DFT results

## In4GaAs5 (Imm2)
PET-OMAD-S+D3(BJ) (machine-learned potential) results
mean atomic volume: 26.2 Å^3/atom

## Ge3Si11 (R3m), uniaxial strain ε = +1.6% along [1-100]
GFN1-xTB (tight binding) results
mean atomic volume: 22.6 Å^3/atom

## N4NbTa2V (P4mm)
DFT (r2SCAN) results
remark: not the ground state; doubtful
mean atomic volume: 10.3 Å^3/atom

## zinc-blende HgSe (F-43m), -2% biaxial strain in the (110) plane
hybrid DFT (HSE06) results
mean atomic volume: 29.0 Å^3/atom
experiment: unstrained HgSe (F-43m): volume 28.15 Å³/atom (diffraction)

## PbBiO2F (P21/m), +0.75% uniaxial strain along [001]
SevenNet-l3i5 (machine-learned potential) results
mean atomic volume: 19.0 Å^3/atom

## Al2GaInN4 (C2/m), P = 8 GPa
DFT (PBEsol) results
mean atomic volume: 9.4 Å^3/atom

## Au5Hf (P-62m)
revTPSS results
mean atomic volume: 17.4 Å^3/atom

## Cu2NiS4Si (I-42m)
SevenNet-l3i5 (machine-learned potential) results
remark: not the ground state
mean atomic volume: 17.5 Å^3/atom

## zirconium trisulphide (ZrS3) (P2_1/m), uniaxial strain ε = -3% along [010]
r2SCAN+D3(BJ) results
mean atomic volume: 20.5 Å^3/atom

## NbPt2 (Immm), uniaxial strain ε = +2% along [010]
HISS results
mean atomic volume: 15.6 Å^3/atom
experiment: unstrained NbPt2 (Immm): volume 15.60 Å³/atom (diffraction)

## Na2AuBr (Fm-3m)
DFT (r2SCAN) results
mean atomic volume: 24.4 Å^3/atom

## B2 IrAl (Pm-3m)
revTPSS results
mean atomic volume: 13.4 Å^3/atom

## fcc strontium
DFT (PBEsol) results
mean atomic volume: 51.9 Å^3/atom
experiment: volume 56.32 Å³/atom (diffraction)

## AuGaNi2 (P4/mmm), ε_biax = -2.4% in the (001) plane
PET-OMat-S (machine-learned potential) results
mean atomic volume: 13.1 Å^3/atom

## AgIn2Sc (Fm-3m)
hybrid DFT (HSE06) results
mean atomic volume: 21.4 Å^3/atom

## HgMg3SeTe3 (R3m)
MS0 results
mean atomic volume: 32.2 Å^3/atom